Comparing methods with experiment: static dielectric constant

CdAs2 (I4122)
- calculated, r2SCAN+rVV10: 17.7
- calculated, r2SCAN and r2SCAN+rVV10: 17.7
- calculated, r2SCAN: 17.7
- lab: 17 (in the basal plane, 295 K, far-infrared reflectivity)

Al2SiO4F2 (Pnma)
- calculated, r2SCAN: 6.51
- lab: 6.56 (topaz, slowly varying field)
- lab: 6.42 (topaz, 298 K, at 100 kHz, natural mineral, before irradiation)

Bi2WO6 (Pca21)
- calculated, r2SCANh: 41.5
- calculated, r2SCAN: 41.2
- calculated, PBEsol: 39.7
- lab: 60 (russellite, 298 K)

chalcopyrite AgGaSe2 (I-42d)
- calculated, r2SCAN and r2SCAN+rVV10: 10.4
- calculated, HSE06: 9.68
- calculated, r2SCAN: 10.6
- calculated, HSEsol: 9.57
- calculated, r2SCANh: 9.7
- lab: 9.05 (in the basal plane)
- lab: 10.48 (along c)
- lab: 10.5 (single crystal, along a, unclamped)

BaLa2ZnO5 (I4/mcm)
- calculated, r2SCAN+D3: 28.9
- calculated, r2SCAN: 31
- calculated, PBE0: 32.8
- calculated, PBEsol: 32.87
- calculated, PBE: 41.2
- lab: 20.3 (polycrystal, microwave dielectric measurement)

triple perovskite Ba3NiNb2O9
- calculated, r2SCAN+U and HSE06: 34.2
- lab: 31 (ceramic, microwave frequency)
- lab: 31.2 (polycrystal, microwave permittivity)

orthorhombic FeSi2
- calculated, r2SCAN: 39.1
- lab: 29.9
- lab: 31 (β, direct measurement)

cubic KMnF3
- calculated, r2SCAN+U and HSE06: 12
- lab: 9.49 (infrared reflection)
- lab: 9.02 (cubic, 300 K, infrared reflection)
- lab: 9.75